ordered TiS$_{0.5}$Se$_{0.5}$Te (P3m1), -1.2% biaxial strain in the (0001) plane; r²SCAN+rVV10; volume: 23.8 Å³/atom
indium lead antimonide InPbSb (P6$_3$mc); r2SCAN; volume: 32.0 Å³/atom
ordered In$_{0.25}$Al$_{0.75}$P$_{0.5}$Sb$_{0.25}$As$_{0.25}$ (Amm2); HISS+SOC; volume: 24.1 Å³/atom
GaAl3Sb3As (Pmm2); LAK; volume: 28.9 Å³/atom
HfSH$_2$ (R3m); LDA; volume: 10.4 Å³/atom
potassium tantalum sulfide K$_3$TaS$_4$ (P$\bar{4}$3m); PET-MAD-S 1.6 (machine-learned potential); volume: 58.3 Å³/atom; vs experiment: K3TaS4 (Pnma): volume 29.71 Å³/atom (293 K, diffraction)
BaMgZnGa$_2$ intermetallic (F222); HISS; volume: 24.0 Å³/atom
In2Ga2AsP2Sb (P2), -1% biaxial strain in the (100) plane; LDA; volume: 24.6 Å³/atom